Task: estimate the PET-OMat-S (machine-learned potential) result for WCo$_{3}$Al$_{2}$ (P4/mmm, no. 123) (under biaxial strain of +1.5% in the (001) plane) (remark: without LO-TO splitting).
Answer: highest optical phonon frequency at Γ 372 cm-1

Q: What does EAM (force field) give for CoPtCu$_{10}$ (C2/m, no. 12) (at 6 GPa) (remark: without LO-TO splitting)?
A: The highest optical phonon frequency at Γ is 313 cm-1.

Task: estimate the vdW-DF-C09 result for Cd$_{4}$S$_{2}$SeTe (Amm2, no. 38) (remark: without LO-TO splitting).
Answer: highest optical phonon frequency at Γ 281 cm-1

Task: estimate the HSE06 result for β-MoB (Cmcm) (+1% biaxial strain in the (010) plane, other dimensions held) (remark: without LO-TO splitting).
Answer: highest optical phonon frequency at Γ 661 cm-1

Task: estimate the HSE06 result for HfTaN (Cmmm, no. 65) (remark: without LO-TO splitting).
Answer: highest optical phonon frequency at Γ 589 cm-1

Q: What does r²SCAN give for Li2PbO3 (C2/c) (remark: without LO-TO splitting)?
A: The highest optical phonon frequency at Γ is 575 cm-1.

Task: estimate the PET-OMat-S (machine-learned potential) result for Pb2SiGe3 (Cm) (at 6 GPa) (remark: without LO-TO splitting).
Answer: highest optical phonon frequency at Γ 397 cm-1

Task: estimate the PET-OMat-S (machine-learned potential) result for V$_{5}$Mo (C2/m, no. 12) (remark: without LO-TO splitting).
Answer: highest optical phonon frequency at Γ 252 cm-1

Q: What does PET-MAD-S 1.6 (machine-learned potential) give for CsRbCaI$_{4}$ (I4mm, no. 107) (remark: without LO-TO splitting)?
A: The highest optical phonon frequency at Γ is 193 cm-1.

Task: estimate the GGA-PBEsol result for Al3P2As (I-4m2) (+1% biaxial strain in the (110) plane) (remark: without LO-TO splitting).
Answer: highest optical phonon frequency at Γ 434 cm-1

Q: What does EAM (force field) give for Ag$_{2}$CuAl$_{9}$ (P-3m1, no. 164) (remark: without LO-TO splitting)?
A: The highest optical phonon frequency at Γ is 296 cm-1.

Task: estimate the r²SCAN result for TaNb2Au6In3 (Cmmm) (remark: without LO-TO splitting).
Answer: highest optical phonon frequency at Γ 188 cm-1

Task: estimate the GGA-PBEsol result for K2BeGeTe4 (I-4) (+1% biaxial strain in the (001) plane) (remark: without LO-TO splitting).
Answer: highest optical phonon frequency at Γ 454 cm-1

Q: What does GGA-PBEsol give for ordered Ge$_{0.1}$Si$_{0.9}$ (Imm2, no. 44) (remark: without LO-TO splitting)?
A: The highest optical phonon frequency at Γ is 502 cm-1.

Task: estimate the GGA-PBEsol result for KRbTl$_{2}$O$_{2}$ (Cm, no. 8) (under biaxial strain of -2.4% in the (010) plane) (remark: without LO-TO splitting).
Answer: highest optical phonon frequency at Γ 365 cm-1

Task: estimate the HSE06 result for Ba$_{3}$NiO$_{4}$ (R-3c, no. 167) (+2.4% uniaxial strain parallel to [11-20]) (remark: without LO-TO splitting).
Answer: highest optical phonon frequency at Γ 670 cm-1

Q: What does r²SCAN give for Hf$_{2}$Si (I4/mcm, no. 140) (under biaxial strain of +2.4% in the (001) plane) (remark: without LO-TO splitting)?
A: The highest optical phonon frequency at Γ is 345 cm-1.

Task: estimate the r2SCAN+rVV10 result for TaMoSe$_{2}$Te$_{2}$ (P3m1, no. 156) (+1.6% equibiaxial strain in (0001), other strain components zero) (remark: without LO-TO splitting).
Answer: highest optical phonon frequency at Γ 307 cm-1

Task: estimate the rVV10 result for Ti3Pt (Pm-3n) (at 4.5 GPa) (remark: without LO-TO splitting).
Answer: highest optical phonon frequency at Γ 323 cm-1

Q: What does GGA-PBEsol give for MgCa2S3 (Immm) (remark: without LO-TO splitting)?
A: The highest optical phonon frequency at Γ is 281 cm-1.

Task: estimate the r²SCAN result for ordered MgSe$_{0.8}$Te$_{0.2}$ (R3m, no. 160) (remark: without LO-TO splitting).
Answer: highest optical phonon frequency at Γ 332 cm-1

Q: What does GGA-PBEsol give for CdN$_{6}$ (C2, no. 5) (at 5 GPa) (remark: without LO-TO splitting)?
A: The highest optical phonon frequency at Γ is 2177 cm-1.

Task: estimate the r²SCAN result for AgHg$_{2}$GaTe$_{4}$ (I-42m, no. 121) (under biaxial strain of -2.4% in the (001) plane) (remark: without LO-TO splitting).
Answer: highest optical phonon frequency at Γ 195 cm-1

Task: estimate the GGA-PBEsol result for SiO2 (Ibam) (-3.6% uniaxial strain along [100], other dimensions held) (remark: without LO-TO splitting).
Answer: highest optical phonon frequency at Γ 1201 cm-1
Measurements on unstrained SiO2 (rutile (stishovite), P42/mnm) find a highest zone-centre phonon of 967 cm⁻¹ (Raman scattering).

Task: estimate the SevenNet-l3i5 (machine-learned potential) result for Pb$_{2}$ScNbO$_{6}$ (R-3, no. 148) (remark: without LO-TO splitting).
Answer: highest optical phonon frequency at Γ 747 cm-1

Task: estimate the r²SCAN result for LiC$_{2}$O$_{2}$ (C2/m, no. 12) (under biaxial strain of -1% in the (010) plane) (remark: without LO-TO splitting).
Answer: highest optical phonon frequency at Γ 1858 cm-1

Q: What does r2SCAN+D3(BJ) give for orthorhombic Sb$_{2}$S$_{3}$ (remark: without LO-TO splitting)?
A: The highest optical phonon frequency at Γ is 345 cm-1.

Q: What does r²SCAN give for AgGePSe (R3m, no. 160) (remark: without LO-TO splitting)?
A: The highest optical phonon frequency at Γ is 369 cm-1.

Q: What does r²SCAN give for AcAgOS (P4/nmm, no. 129) (remark: without LO-TO splitting)?
A: The highest optical phonon frequency at Γ is 449 cm-1.

Q: What does HSE06 give for NbPt$_{3}$ (Pm-3m, no. 221) (under biaxial strain of +0.5% in the (001) plane) (remark: without LO-TO splitting)?
A: The highest optical phonon frequency at Γ is 167 cm-1.

Q: What does HSE06 give for Cu$_{2}$AuSn$_{2}$ (P3m1, no. 156) (at 3 GPa) (remark: without LO-TO splitting)?
A: The highest optical phonon frequency at Γ is 197 cm-1.

Task: estimate the GGA-PBEsol result for Ga3Al2P3Sb2 (Imm2) (-1% biaxial strain in the (001) plane) (remark: without LO-TO splitting).
Answer: highest optical phonon frequency at Γ 418 cm-1